Computed values

| Crystal | Symmetry | System | expt. | Method | Result |
|---|---|---|---|---|---|
| SrMnCl$_4$ | P2/m | spins 120° spiral | - | LDA | largest spin moment on one atom 4.547 μB; energy relative to the parallel start -1.529 meV per Mn atom |
| CsCrSb$_2$S$_7$ | C2 | - | - | HISS | largest spin moment on one atom 3.005 μB |
| double perovskite Ba$_2$LuRuO$_6$ | - | - | ordered moment = 2.06 μB (powder, for Ru, neutron diffraction) | LDA | largest spin moment on one atom 1.751 μB |
| Cs$_2$NiBr$_5$ | P4/mmm | - | - | rMS-RPBEl | largest spin moment on one atom 0.705 μB |
| MgV5O12 | C2 | +2% uniaxial strain along [100], other dimensions held | - | HSE12s | largest spin moment on one atom 2.337 μB; energy relative to the unstrained cell 1.810 meV/atom; uniaxial stress, positive in tension 2.129 GPa |
| CoPtBr6 | C2/m | spins alternating (010) planes | - | HSE06 | largest spin moment on one atom 2.667 μB |
| Sr$_2$UCu$_2$S$_5$ | C2/m | +3% uniaxial strain along [001], other dimensions held | - | PBEsol | largest spin moment on one atom 1.749 μB; energy relative to the unstrained cell 5.994 meV/atom; uniaxial stress, positive in tension 3.020 GPa |
| Mg$_4$MnSTe$_4$ | I$\bar{4}$ | - | - | mBEEF | largest spin moment on one atom 4.431 μB |